First-principles data

PBEsol gives Pd3WMo2Hf6 [No. 65] (remark: doubtful: it relaxed to a cell whose proportions differ from the given one's by over 8%) a volume per atom of 17.7 Å3/atom.
PBEsol gives Al5CuW4 [No. 123] a volume per atom of 14.9 Å3/atom.
mBEEF predicts that SnCu4 [No. 87] has a volume per atom of 13.4 Å3/atom.
PET-OMat-S (machine-learned potential) gives SiC (silicon carbide) [No. 44] a volume per atom of 11.0 Å3/atom. Measurements on SiC (R3m) find a volume of 10.36 Å³/atom (diffraction).